Simulation summary

MgCd2Y3Au2Ag (space group Amm2) by PBEsol -> density of electronic states g(E) within roughly 0.4 eV on either side of the Fermi level 0.681 states/eV per atom, Γ-point frequency of the computational cell's topmost phonon branch 253.2 cm^-1, energy relative to the composition-weighted average of Mg$_{3}$Y$_{3}$Au$_{2}$Ag and Cd$_{3}$Y$_{3}$Au$_{2}$Ag in their P$\bar{6}$2m forms -9.838 meV/atom
monoclinic Zn$_{2}$Si$_{3}$O$_{8}$ (space group C2/m), hydrogen at the oxygen position (site 1 of 4), site fraction 1/24 by r²SCAN -> a-axis length 11.39 angstrom, b 2.804 angstrom, length of lattice vector c 9.440 angstrom, change in cell volume per atom 1.715 %
CaRuO3, (001) film, about 8 Å thick, with S for the outermost O by r²SCAN -> density of electronic states g(E) within roughly 0.2 eV on either side of the Fermi level 0.278 states/eV per atom, electron spin polarization in an energy window around E$_{F}$ -81.28 %, maximum local spin moment 1.001 Bohr magnetons
orthorhombic AgAlO$_{2}$ (silver aluminate) (space group Pna2$_{1}$), cadmium at the silver position, site fraction 1/8 by LDA -> theoretical largest E$_{g}$ near the Fermi energy 0.569 eV, theoretical gap between the highest occupied and lowest unoccupied levels 0.000 eV [measured: undoped AgAlO2 (Pna21): band gap 2.83 eV]
MgHg4SeTe4 (space group Imm2) by r²SCAN -> a-axis length 4.586 angstrom, b 4.594 angstrom, length of lattice vector c 31.98 angstrom
HfNi2Si2 (space group I4/mmm), Ag substituting for Hf, 1 in 5 by r²SCAN -> ΔE$_{sub}$ 3.76 eV
monoclinic La$_{12}$Ag$_{2}$AuZn$_{6}$Al$_{3}$ (space group C2/m) by r²SCAN+SOC -> density of electronic states g(E) within roughly 0.4 eV on either side of the Fermi level 0.856 states/eV per atom
Fe2CoPt3 (space group P4/mmm), Pd substituting for Pt (site 3 of 4), 16.7% Pd by HISS (remark: doubtful: the cell isn't fully relaxed) -> density of electronic states g(E) within roughly 0.4 eV on either side of the Fermi level 0.322 states/eV per atom, electron spin polarization in an energy window around E$_{F}$ -43.51 %, net magnetic moment of the simulation cell (spin only) 19.9 Bohr magnetons, maximum local spin moment 3.573 Bohr magnetons
Sn4Te3S (space group Cmc21) by r²SCAN+rVV10 -> ΔE$_{f}$ -0.32 eV per atom
tetragonal In$_{2}$PbF$_{4}$ (space group I4/mmm), ultrathin sheet, 3 monolayers by HISS+SOC -> theoretical band gap 1.37 eV
orthorhombic Hf$_{5}$In$_{3}$ (space group Cmmm), neutral hafnium-site vacancy (site 2 of 3), in the indium-rich limit, using a cell of 32 atoms by r²SCAN+SOC (remark: doubtful: it includes the strain energy of another functional's geometry) -> defect formation enthalpy ΔH$_{f}$ 1.58 eV
LiCu2TaSe2S2 (space group P2) by PBEsol -> Se–neighbour distance averaged over the 4 closest atoms 2.495 angstrom, S–neighbour distance averaged over the 4 closest atoms 2.349 angstrom
tetragonal La$_{5}$AgSn$_{2}$ (space group I4/mmm), zinc at the silver position, site fraction 1/4 by r²SCAN -> a-axis length 7.279 angstrom, length of lattice vector c 9.233 angstrom, mean dopant-site bond length (CN = 12) 3.504 angstrom, change in cell volume per atom -0.163 %
Na2HgSnSe4 (space group I-42m) by HSE06 -> a-axis length 7.748 angstrom, length of lattice vector c 6.913 angstrom, density 5.451 g/cm3, average nearest-neighbor distance 2.740 angstrom, Hg–neighbour distance averaged over the 4 closest atoms 2.726 angstrom
V2SnPt2Se10 (space group Cm) by rVV10 -> ΔE$_{f}$ -0.43 eV per atom
cubic VCo$_{3}$ (space group Pm$\bar{3}$m), nickel at the vanadium position, site fraction 1/8 by MACE-MPA-0 (machine-learned potential) -> ΔE$_{sub}$ 1.37 eV
δ-Pd$_{2}$Al$_{3}$, lead at the aluminum position (11-fold site), site fraction 1/27 by r²SCAN -> a-axis length 4.238 angstrom, length of lattice vector c 5.190 angstrom, mean dopant-site bond length (CN = 11) 2.919 angstrom, change in cell volume per atom 1.530 %
A15 V$_{3}$Au (space group Pm$\bar{3}$n), silver at the vanadium position, site fraction 1/24 by PBEsol -> ΔE$_{sub}$ 0.90 eV
trigonal CaY$_{2}$Te$_{3}$ (space group P$\bar{3}$m1) by HSE06 -> density of electronic states g(E) within roughly 0.2 eV on either side of the Fermi level 0.312 states/eV per atom
monoclinic SrCaMg$_{4}$O$_{6}$ (space group C2) by r²SCAN -> mean atomic volume 11.5 Å³ per atom
tetragonal Zr$_{2}$FeIn (space group P4/mmm) by r²SCAN (remark: doubtful: it relaxed to a cell whose proportions differ from the given one's by over 8%) -> magnetic moment 0.23 Bohr magnetons per atom
Cd3SnPb2As3Sb3 (space group Cm) by PBEsol -> ΔE$_{f}$ 0.06 eV per atom
rhombohedral Ru$_{2}$Ni$_{3}$Cu$_{2}$ (space group R$\bar{3}$m), (11$\bar{2}$0) surface, 6.5 Å thick film by PBEsol -> magnetic moment 0.27 Bohr magnetons per atom
BaYIn2 (space group P4/mmm) by r²SCAN -> density of electronic states g(E) within roughly 0.4 eV on either side of the Fermi level 0.606 states/eV per atom
MgBeSe2 (space group I-42d), (110) surface, 6.0 Å film by PBEsol -> IP 5.93 eV
monoclinic Ca$_{3}$V$_{2}$O$_{8}$ (calcium orthovanadate) (space group C2/m), potassium at the calcium position (site 1 of 2), 8.33% K doping by r²SCAN -> maximum local spin moment 0.078 Bohr magnetons
monoclinic TiMnO$_{4}$ (space group P2/c), (001) surface, 9.7 Å thick film by r²SCAN+rVV10 (remark: not the ground state) -> IP 6.96 eV
triclinic Ag$_{7}$Mn (space group P$\bar{1}$) by PET-OMat-S (machine-learned potential) -> mean atomic volume 17.5 Å³ per atom
cubic RbKMnF$_{6}$ (space group F$\bar{4}$3m), (110) surface, 8.8 Å thick film by vdW-DF-C09 -> E$_{vac}$ − E$_{CBM}$ 4.61 eV
Sb2SSe2 (space group R3m) by rVV10 -> mean atomic volume 27.1 Å³ per atom
tetragonal LiSr$_{2}$AgO$_{4}$ (space group P4/mmm) by HISS -> theoretical largest E$_{g}$ near the Fermi energy 2.928 eV, theoretical gap between the highest occupied and lowest unoccupied levels 2.928 eV
orthorhombic Hf$_{2}$TiMoN$_{2}$ (space group Amm2), (010) surface, 11.2 Å thick film by optB88-vdW -> density of electronic states g(E) within roughly 0.2 eV on either side of the Fermi level 0.673 states/eV per atom